{"formula": "CrB-type VB", "sg": "Cmcm", "xc": "DFT-r2SCAN", "mean atomic volume [Å³ per atom]": 9, "measured": "volume 9.16 Å³/atom (295 K, diffraction)"}
{"formula": "tetragonal CeTi₂Si₂Sb", "sg": "P4mm", "xc": "MACE-MPA-0 (machine-learned potential)", "mean atomic volume [Å³ per atom]": 20}
{"formula": "Y2ScAlO6", "sg": "P-6m2", "case": "at 3 GPa", "xc": "DFT-PBEsol", "mean atomic volume [Å³ per atom]": 12}
{"formula": "hexagonal B₃V₃N₈", "sg": "P6̄", "case": "-1.5% uniaxial deformation along [11̄00]", "xc": "PET-MAD-S 1.6 (machine-learned potential)", "mean atomic volume [Å³ per atom]": 10}
{"formula": "orthorhombic Ga₃P₂As", "sg": "Imm2", "case": "-2.4% uniaxial deformation along [001]", "xc": "PET-OMAD-S+D3(BJ) (machine-learned potential)", "mean atomic volume [Å³ per atom]": 20}
{"formula": "tetragonal La₂CoZrO₆", "sg": "P4/mmm", "xc": "PET-OMat-S (machine-learned potential)", "mean atomic volume [Å³ per atom]": 13}
{"formula": "hexagonal MoReS₄", "sg": "P6̄m2", "xc": "rev-vdW-DF2", "mean atomic volume [Å³ per atom]": 18}
{"formula": "monoclinic ZrWO₅", "sg": "Pm", "case": "+2% isotropic strain within the (001) plane", "xc": "rev-vdW-DF2", "mean atomic volume [Å³ per atom]": 14}